A (001) film of MgCuAl2 (about 14 Å thick, with Ti for the outermost Al) was studied in DFT (PBE), where its net magnetization equals 0.16 μ_B/atom.
A neutral Te vacancy (site 4 of 4) in ZrMoTe4 in P21/m (24-atom cell) was studied in r2SCAN+rVV10, where its average displacement of first-nearest-neighbor atoms away from the defect site equals 0.149 Å and its maximum host-atom displacement Δr_max equals 0.211 Å.
Within DFT (PBE), chalcostibite CuSbS2 in Pnma, No. 62 is found to have an a of 6.135 Å, a cell parameter along the b axis of 3.834 Å, a cell length c of 14.49 Å, a ρ of 4.862 g/cm³, a mean nearest-neighbour distance of 2.353 Å and a min. internuclear distance of 2.299 Å. In the lab, it shows a = 6.018, b = 3.796, c = 14.495 Å (diffraction, on the paper's own axes) and a density of 4.95 g/cm³ (chalcostibite, natural mineral).
Within AM05, HfZr2N3 in Immm is found to have an electronic density of states near the Fermi level (within about 0.4 eV) of 0.319 states/eV per atom.
Au3CuSn4 in C2/m, No. 12 was studied in DFT (PBEsol), where its formation energy from the elements equals -0.19 eV atom⁻¹.
Within HSE06@PBE, the Ga2AlAs2Sb(100) surface in I-4m2, No. 119 (8.4-Å-thick slab) is found to have a conduction band minimum below the vacuum level of 3.72 eV.
Within PET-OMat-S (machine-learned potential), CoNi2Si6 in I4/mmm, No. 139 is found to have a cell volume per atom of 13.0 Å^3/atom.
the anatase-type SnO2(110) surface (4.3-Å-thick slab) was studied in HSE06@PBE, where its calculated lowest direct band-gap energy E_dir equals 2.913 eV. Measurements on bulk SnO2 (rutile, P42/mnm) find a band gap of 3.7 eV (0 K).
Zr3SnSi4S2O14 in Pm, No. 6 was studied in r2SCAN meta-GGA, where its formation energy from the elements equals -2.79 eV atom⁻¹.
Within PET-OMAD-S+D3(BJ) (machine-learned potential), a neutral Se monovacancy (3-fold site) in Sb2SeTe2 in P1, No. 1 (supercell size: 30 atoms, reference: pure elements) is found to have an E_form of 1.41 eV.
Within RPBE, ordered Sn0.625Si0.375 in P-43m, No. 215 is found to have a G_VRH of 30.32 GPa, a Young's modulus (Voigt–Reuss–Hill average) of 74.39 GPa, a highest Gamma-point phonon wavenumber of the calculated cell of 310.9 cm-1 and a mixing energy relative to Si and Sn in the Fd-3m structure of 152.6 meV atom⁻¹.
Within HSE06@PBE, ordered SnS1.5Se0.5 in Ima2, No. 46 is found to have a calculated largest gap near EF of 1.518 eV and a calculated gap between the highest occupied and lowest unoccupied levels of 1.518 eV.